DFT results

At the DFT (r2SCAN) level, orthorhombic RePt2 (Immm) shows a crystal density of 21.49 g/cc, an energy above the convex hull of competing phases of 50 meV atom⁻¹, a cohesive energy (E_coh) of 6.41 eV/atom and a density of states at the Fermi level of 0.59 per eV per atom.
At the DFT (r2SCAN) level, tetragonal Li8LaMg48Sc7O64 (I4/mmm) shows a magnetization M of 0.00 Bohr magnetons per atom.
At the DFT-PBEsol level, trigonal La6Ir2Pt (P-31m) shows a B0 of 57 GPa.
According to DFT (r2SCAN), olivine-type LiMgPO4 has a volume of 9.9 Å³ per atom. Experimentally, LiMgPO4 (Pnma) has a volume of 10.05 Å³/atom (diffraction).
At the DFT (r2SCAN) level, the rhombohedral Mg2InSbO6(2-1-16) surface (R3) (remark: may be polar) shows a surface energy σ of 1.68 J/m2.
According to r2SCAN+rVV10, Ag16In15OsTe24Se8 (P1) has a ΔHf of -0.31 eV/atom.
At the DFT (r2SCAN) level, SrCdAl3 (I-4m2) shows a root-mean-square Fermi speed ⟨v_F²⟩^(1/2) of 8.96 10⁵ m/s, a plasma frequency along the a axis of 5.10 eV, an intraband plasma frequency for b-axis polarisation of 5.10 eV and a plasma frequency ωp along c of 2.97 eV.
According to hybrid DFT (HSE06), trigonal BaSb2O6 (P-31m) has a calculated electronic band gap of 4.93 eV.